DFT results

formula & space group & case & functional & remark & result & expt. \\
\hline
K2MoO2S2 & C2/c & neutral O vacancy, 28-atom cell, from the pure elements & AM05 & doubtful: it includes the strain energy of another functional's geometry & formation energy 4.5 eV & - \\
Ti$_2$AlC MAX phase & P6$_3$/mmc, #194 & carbon-site fluorine, 1/8 substitution & DFT (r2SCAN) & - & energy of substitution -1.2 eV & - \\
hexagonal GdGa$_2$ & P6/mmm, #191 & - & DFT (PBEsol) & - & E$_f$ -0.7 eV/atom & formation enthalpy -218.4 kJ/mol (high-temperature direct synthesis calorimetry) \\
monoclinic InPS$_2$Se$_2$ & C2, #5 & - & DFT (PBEsol) & - & polycrystalline transverse sound velocity 1.698 km/s; θ$_D$ from the mean sound velocity 190.7 K & - \\
rhombohedral Na$_2$TiTeO$_6$ & R$\bar{3}$, #148 & neutral tellurium antisite on the titanium site, simulation box of 40 atoms & DD-RSH-CAM & - & calculated widest DOS gap near the Fermi level E$_F$ 2.838 eV; calculated E$_{gap}$ (HOMO-LUMO) 2.838 eV & - \\
tetragonal RbCo$_2$Se$_2$ & I4/mmm, #139 & (101)-oriented surface, 3.7 Å thick layer & hybrid DFT (HSE06) & doubtful: it includes the strain energy of another functional's geometry & specific surface energy 0.2 J/m^2 & - \\
orthorhombic MnFeGe & Pmmn, #59 & (010)-oriented surface, 7.5 Å thick layer & HSE12s & - & calculated VBM–CBM gap 0.0 eV & - \\
orthorhombic Sc$_3$Se & Cmcm, #63 & (001)-oriented surface, 16.9 Å thick layer & vdW-DF3-opt2 & - & WF 3.4 eV & - \\
YNiCu & Pmma & (100) surface, 10.0 Å film & WC & doubtful: it includes the strain energy of another functional's geometry & specific surface energy 1.8 J/m^2 & - \\
hexagonal SrZnSn & P6$_3$/mmc, #194 & zinc-site magnesium, 1/8 substitution & hybrid DFT (HSE06) & - & density of states N(E) averaged over approximately E$_F$ ± 0.4 eV 0.146 states/eV per atom & - \\
orthorhombic Y$_6$PdCu$_5$ & Cmmm, #65 & copper-site manganese (site 2 of 3), 1/15 substitution & DFT (r2SCAN) & - & cell parameter a 4.918 Å; lattice constant b 14.78 Å; lattice constant c 6.956 Å; mean distance between the dopant and its 14 nearest neighbours 3.188 Å; change in cell volume per atom 0.799 % & - \\
monoclinic Sn$_4$PtS$_3$Se$_7$ & Cm, #8 & sheet, 1L nanosheet & rVV10 & - & E$_f$ -0.3 eV/atom & - \\
orthorhombic HfTi$_4$N$_5$ & Immm, #71 & (010)-oriented surface, 4.3 Å thick layer & DFT (r2SCAN) & - & specific surface energy 1.6 J/m^2 & - \\
trigonal InGaF$_6$ & P$\bar{3}$1c, #163 & neutral indium antisite on the gallium site, simulation box of 48 atoms & hybrid DFT (HSE06) & - & calculated widest DOS gap near the Fermi level E$_F$ 6.854 eV; calculated E$_{gap}$ (HOMO-LUMO) 6.854 eV & - \\
orthorhombic Ta$_3$W$_2$C$_5$ & Immm, #71 & (010)-oriented surface, 6.6 Å thick layer & PET-OMAD-S (machine-learned potential) & - & specific surface energy 1.5 J/m^2 & - \\
trigonal VPt$_2$S$_6$ & P$\bar{3}$m1, #164 & - & DFT (r2SCAN) & - & density of states N(E) averaged over approximately E$_F$ ± 0.4 eV 0.315 states/eV per atom; spin polarisation near the Fermi level 73.14 %; largest atomic spin magnetic moment 1.341 μ_B & - \\
monoclinic Mn$_2$TiS$_4$ & C2/m, #12 & - & DFT (r2SCAN) & - & density of states N(E) averaged over approximately E$_F$ ± 0.2 eV 0.441 states/eV per atom; spin polarisation near the Fermi level 25.97 %; largest atomic spin magnetic moment 3.490 μ_B & - \\
In7P5Sb2 & Cm & - & HISS & doubtful: the cell isn't fully relaxed & calculated widest DOS gap near the Fermi level E$_F$ 0.397 eV; calculated E$_{gap}$ (HOMO-LUMO) 0.397 eV & - \\
TiMo2Se2Te4 & P3m1 & neutral Te vacancy (site 1 of 4), 36-atom cell, from the pure elements & r2SCAN+rVV10 & - & formation energy 2.9 eV & - \\
monoclinic W$_2$Sn$_2$S$_7$Se & Cm, #8 & neutral selenium antisite on the tin site (next to 5 S and 1 Se), simulation box of 36 atoms & HSE03 & - & density of states N(E) averaged over approximately E$_F$ ± 0.4 eV 0.217 states/eV per atom & - \\
ZrAuGa & - & (11-20) film, ~9 Å thick & DFT (r2SCAN) & - & density of states N(E) averaged over approximately E$_F$ ± 0.2 eV 0.778 states/eV per atom & - \\
monoclinic Ba$_4$GeBr$_4$ & C2/m, #12 & neutral vacancy on the barium sublattice (next to 4 Br and 2 Ge), pure-element reservoirs, 27-atom supercell & hybrid DFT (HSE06) & doubtful: it includes the strain energy of another functional's geometry & formation energy 2.9 eV & - \\
monoclinic NbWS$_3$Se & Pm, #6 & neutral vacancy on the tungsten sublattice, pure-element reservoirs, 36-atom supercell & optB88-vdW & doubtful: it includes the strain energy of another functional's geometry & formation energy 5.0 eV & - \\
ZrF4 & Ccce & sheet, 2 layers & r2SCAN+D3(BJ)-ATM & - & harmonic average of the effective mass of holes over crystal directions 2.134 mₑ & - \\
orthorhombic HfNAt & Pmmn, #59 & sheet, 1L nanosheet & r2SCAN+D3(BJ) & - & conduction band minimum below the vacuum level 3.7 eV & - \\
tetragonal Sn$_2$Mg$_2$S$_3$Te & P4mm, #99 & - & DFT (PBEsol) & - & cell volume per atom 24 Å3/atom & - \\
Ti4Co7Ge6 & Im-3m & Sb substituting for Ge, 8.33% Sb & r2SCAN+SOC & - & density of states N(E) averaged over approximately E$_F$ ± 0.4 eV 0.783 states/eV per atom & - \\
infinite-layer SrCuO$_2$ & - & copper-site antimony, Sb doping level: 25% & PBEsol+SOC & doubtful: the average over energy may be far from the value at the Fermi level itself, and can even change the other way & density of states N(E) averaged over approximately E$_F$ ± 0.4 eV 0.179 states/eV per atom & - \\
monoclinic RuSeTe & P2$_1$/c, #14 & tellurium-site phosphorus, 1/8 substitution & r2SCAN+SOC & doubtful: it includes the strain energy of another functional's geometry & energy of substitution 0.5 eV & - \\
monoclinic Sc$_5$ZrN$_6$ & C2/m, #12 & - & DFT (PBEsol) & - & density of states N(E) averaged over approximately E$_F$ ± 0.4 eV 0.124 states/eV per atom; G$_H$ 172.1 GPa; isotropic Young's modulus in the Voigt–Reuss–Hill (VRH) scheme 410.6 GPa; ν$_{VRH}$ 0.193; longitudinal wave speed c$_L$ in a polycrystal 9.580 km/s; polycrystalline transverse sound velocity 5.907 km/s & - \\
MgHf4S8 & C2/m & neutral Mg-on-Hf antisite (site 1 of 2), 26-atom cell & DFT (r2SCAN) & - & average displacement of first-nearest-neighbor atoms away from the defect site 0.014 Å; displacement d$_{max}$ of the most displaced host atom 0.091 Å & - \\
tetragonal GaAl$_4$N$_5$ & I$\bar{4}$, #82 & (100)-oriented surface, 10.4 Å thick layer & DFT (PBEsol) & - & conduction band minimum below the vacuum level 5.1 eV & - \\